How well do first-principles methods describe GaI3O9 (P63)?

Lattice constant c. Calculations give 5.469 Å with PBE, 5.211 Å with PBEsol and 5.311 Å with r2SCAN. In the lab it is 5.286 Å (290 K, diffraction).